Benchmark for C14H12Br2N8O4Pd (P-1)

### Volume
| source | value | notes |
|---|---|---|
| lab | 11.47 Å³/atom | 293 K, diffraction |
| r2SCAN+rVV10 | 10.84 Å³/atom | calculated |